Comparing methods with experiment: volume

K3ScV2O8 (P-3m1)
- calculated, HSE06: 15.41 Å³/atom
- calculated, r2SCAN: 15.2 Å³/atom
- calculated, PBEsol: 15.09 Å³/atom
- measured: 15.36 Å³/atom (293 K, diffraction)

C7H11NO5 (P-1)
- calculated, HSE06+D3(BJ): 8.823 Å³/atom
- calculated, rVV10: 8.699 Å³/atom
- calculated, r2SCAN+D3(BJ): 8.571 Å³/atom
- measured: 9.05 Å³/atom (295 K, diffraction)

montroydite (HgO) (Pnma)
- calculated, PBEsol: 16.44 Å³/atom
- calculated, r2SCAN+U: 16.74 Å³/atom
- calculated, r2SCAN: 16.74 Å³/atom
- measured: 16.07 Å³/atom (diffraction)

Pb6O4(BO3)(NO3) (Pmmn)
- calculated, r2SCAN+rVV10: 16.79 Å³/atom
- measured: 17.03 Å³/atom (293 K, diffraction)

Cr3Ga4 (C2/m)
- calculated, r2SCAN: 15.5 Å³/atom
- measured: 14.53 Å³/atom (diffraction)

Er4FeGa12 (Im-3m)
- calculated, PBE: 18.4 Å³/atom
- measured: 17.88 Å³/atom (298 K, diffraction)

LaPt3 (Pm-3m)
- calculated, HSE06: 18.57 Å³/atom
- calculated, LDA: 17.81 Å³/atom
- calculated, r2SCAN: 18.71 Å³/atom
- measured: 16.91 Å³/atom (diffraction)

C4H6ON2S2 (P-1)
- calculated, r2SCAN+rVV10: 11.12 Å³/atom
- measured: 11.99 Å³/atom (296 K, diffraction)